{"formula": "zincblende zinc sulfide", "sg": "F-43m, no. 216", "case": "uniaxially strained by +1% along [001]", "xc": "r²SCAN", "wavenumber of the lowest-lying optical phonon at the Brillouin zone centre (negative if imaginary) [cm⁻¹]": 271.4, "mean electronic dielectric constant ε∞": 5.432, "direction-averaged n(0)": 2.331, "birefringence Δn (ne − no)": 0.011, "experiment": "unstrained ZnS (F-43m): refractive index 2.37 (at 589 nm); unstrained ZnS (cubic, F-43m): electronic permittivity 5.1 (298 K); unstrained ZnS (wurtzite, P63mc): size of the birefringence 0.004 (single crystal, at 1400 nm)"}
{"formula": "copper mercury aluminum telluride (CuHg2AlTe4)", "sg": "Cm, no. 8", "xc": "r²SCAN", "average volume per atom [Å³ per atom]": 31}
{"formula": "InGa5Bi6", "sg": "P3m1", "case": "on the lattice of InGa5Sb6", "xc": "r²SCAN", "wavenumber of the lowest-lying optical phonon at the Brillouin zone centre (negative if imaginary) [cm⁻¹]": 14.66}
{"formula": "titanium phosphide (TiP4)", "sg": "C2/m, no. 12", "xc": "r²SCAN", "⟨d⟩ from the Ti site to its 6 NNs [angstrom]": 2.474}
{"formula": "ZnIn3PTeSe3", "sg": "P1, no. 1", "xc": "BEEF-vdW", "average volume per atom [Å³ per atom]": 30}
{"formula": "CsBe4P3", "sg": "P4/mmm", "case": "+2% uniaxial strain along [100]", "xc": "r²SCAN", "remark": "doubtful", "static relative permittivity": 16}
{"formula": "copper cadmium zinc sulfide (Cu3CdZn2S6)", "sg": "P3m1, no. 156", "xc": "r²SCAN", "crystal density [g/cm³]": 4.501, "mean nearest-neighbour distance [angstrom]": 2.301, "lattice constant a [angstrom]": 3.752, "c-axis lattice parameter [angstrom]": 18.95, "⟨d⟩ from the S site to its 4 NNs [angstrom]": 2.326}
{"formula": "HfRh2Zn", "sg": "Fm-3m", "xc": "r²SCAN", "wavenumber of the lowest-lying optical phonon at the Brillouin zone centre (negative if imaginary) [cm⁻¹]": 166.8}
{"formula": "intermetallic Sr2LaAl9", "sg": "R-3m, no. 166", "xc": "r²SCAN", "average volume per atom [Å³ per atom]": 22}
{"formula": "NaMnCl3", "sg": "R-3", "case": "+3% biaxial strain in the (11-20) plane", "xc": "LDA", "calculated band gap [eV]": 2.0}
{"formula": "MgMnNi4Au2N2", "sg": "I4/mmm, no. 139", "xc": "AM05", "remark": "not the ground state", "DOS near EF (about ±0.2 eV) [states/eV per atom]": 0.578, "spin polarization P close to the Fermi level [%]": -4.52, "largest atomic spin magnetic moment [Bohr magnetons]": 3.134}
{"formula": "intermetallic Y3Mg2In", "sg": "P4/mmm, no. 123", "case": "cell parameters taken from Y3Ag2In", "xc": "r²SCAN", "(ρλ)_c [10⁻¹⁶ Ω m²]": 20.68}
{"formula": "intermetallic SrAuZn2Sn", "sg": "Imm2, no. 44", "xc": "PET-MAD-S 1.6 (machine-learned potential)", "remark": "without LO-TO splitting", "highest phonon wavenumber at q = 0 (without LO–TO splitting) [cm⁻¹]": 184}
{"formula": "K2FCl", "sg": "R-3m", "xc": "PBEsol", "K0 [GPa]": 24}
{"formula": "titanium niobium aluminum carbide (Ti2NbAlC2)", "sg": "P3m1, no. 156", "xc": "rMS-RPBEl", "DOS near EF (about ±0.4 eV) [states/eV per atom]": 0.316}
{"formula": "strontium gold oxide (SrAu2O2)", "sg": "I41/amd, no. 141", "xc": "r²SCAN", "direction-averaged hole mass mh (harmonic mean) [m0]": 0.360, "frequency of the highest optical mode at Γ in the computed cell [cm⁻¹]": 550.9}